Simulation summary

Q: What does MACE-MPA-0 (machine-learned potential) give for BiNbO₄ (bismuth niobate) (space group C2/c) (biaxially strained by -2% in the (001) plane) (remark: without LO-TO splitting)?
A: The maximum zone-center phonon frequency (no LO-TO splitting) is 715 cm^-1.
As measured, unstrained BiNbO4 (Pnna) has a highest zone-centre phonon of 894 cm⁻¹ (powder, Raman scattering at room temperature).

Task: estimate the DFT-PBEsol result for Ti₃VGa₂N₂ (space group P3m1).
Answer: single-crystal elastic constant C33 315.3 GPa, single-crystal elastic constant C44 134.9 GPa, Poisson's ratio from the Hill-averaged bulk and shear moduli 0.223, polycrystalline longitudinal sound velocity 7.471 km s⁻¹, polycrystalline transverse sound velocity 4.461 km s⁻¹ and Debye temperature (elastic) 636.5 K

Task: estimate the M11 result for YK2BiSeS3 (space group Pm) (on the lattice of YTl2BiSeS3).
Answer: theoretical smallest direct gap 7.311 eV

Task: estimate the DFT-HSE06 result for FeCoB (space group Ima2).
Answer: theoretical bandgap energy 0.00 eV

Task: estimate the DFT-r2SCAN result for A-type Y2O3 (space group P-3m1) (+3.6% shear strain between [0001] and [11-20]).
Answer: strain energy per atom 4.818 meV/atom and shear stress 3.164 GPa

Q: What does DFT-PBEsol give for Cs₂PoBrCl₅ (space group I4mm)?
A: The mean high-frequency relative permittivity is 3.402, the n∞ (orientational average) is 1.845 and the extraordinary minus ordinary refractive index is 0.041.

Task: estimate the PBEsol0 result for In₆AlAs₆Sb (space group R3m).
Answer: theoretical bandgap energy 0.62 eV

Task: estimate the DFT-r2SCAN result for VMo (space group Pm-3m).
Answer: bulk modulus 239 GPa

Q: What does PET-OMAD-S+D3(BJ) (machine-learned potential) give for CaZnAsCl (space group R3̄m)?
A: The bulk modulus is 43 GPa.

Q: What does PET-OMat-S (machine-learned potential) give for Mg₂InSc₃Cu₆ (space group Immm)?
A: The polycrystalline transverse sound velocity is 2.549 km s⁻¹ and the Debye temperature (elastic) is 334.2 K.

Q: What does DFT-r2SCAN give for InAl₂AsSb₂ (space group P3m1) (remark: without LO-TO splitting)?
A: The maximum zone-center phonon frequency (no LO-TO splitting) is 331 cm^-1.

Q: What does DFT-HSE06 give for Nb₂VMn₃ (space group P4/mmm) (biaxially strained by +2% in the (110) plane)?
A: The theoretical bandgap energy is 0.00 eV.